DFT results

At the M08-SO level, RuLiCl₆ in P1̄ shows a largest spin moment on one atom of 2.497 μB.
According to TASK, nickel orthosilicate in Fd3̄m (-1.6% isotropic strain within the (110) plane) has a largest spin moment on one atom of 1.675 μB. In experiments on Ni2SiO4 (Pnma), the ordered moment is 2.08 μB (for Ni, the larger of two sites' moments, at 2 K, by neutron diffraction, on a powder).
At the r2SCAN+rVV10 level, Mo₃S₄Se₂ in Cm (fixed Hf₃S₄Se₂ cell) (remark: doubtful) shows a largest spin moment on one atom of 1.175 μB.
At the HISS level, Bi₂RuLiO₆ in R3 (remark: not the ground state) shows a largest spin moment on one atom of 1.835 μB.
According to PBEsol0, CrSbF6 in R-3 (on the lattice of MoSbF6) (remark: doubtful: it relaxed to a cell whose proportions differ from the given one's by over 8%) has a largest spin moment on one atom of 2.595 μB.
According to GGA-PBEsol, MoSrF₆ in P312 has a largest spin moment on one atom of 1.234 μB.
At the AM05 level, MoCs₂OBr₅ in I4mm (+3% isotropic strain within the (001) plane) shows a largest spin moment on one atom of 0.839 μB, an energy relative to the unstrained cell of 2.244 meV/atom and a mean in-plane stress, positive in tension of 0.330 GPa.
At the HSE level, manganese orthovanadate in P1̄ shows a largest spin moment on one atom of 4.336 μB. When Mn3V2O8 (Cmce) is measured, the ordered moment is 4 μB (for Mn, 3.04 K, neutron powder diffraction).
At the HISS level, CoGa2S4 in I-4 shows a largest spin moment on one atom of 2.637 μB.
According to HSE06+D3(BJ), CeHI₂ in P6₃/mmc has a largest spin moment on one atom of 0.947 μB.
According to HSE, Cu₂FeCa₃O₆ in C2/m has a largest spin moment on one atom of 2.733 μB.
According to HISS, Mn₂SrSb₂ in P3̄m1 (+2% isotropic strain within the (0001) plane) (remark: not the ground state; doubtful: it relaxed to a cell whose proportions differ from the given one's by over 8%) has a largest spin moment on one atom of 4.764 μB, an energy relative to the unstrained cell of 7.296 meV/atom and a mean in-plane stress, positive in tension of 1.886 GPa.
According to r²SCAN, BaCoF6 in R-3m has a largest spin moment on one atom of 3.474 μB.
At the BEEF-vdW level, nickel gallium sulfide in C2/m shows a largest spin moment on one atom of 1.207 μB.
At the vdW-DF-C09 level, Li4IrO4 in C2/m (remark: not the ground state) shows a largest spin moment on one atom of 1.606 μB.
At the revTPSS level, CrRbSe₂ in R3m shows a largest spin moment on one atom of 3.086 μB.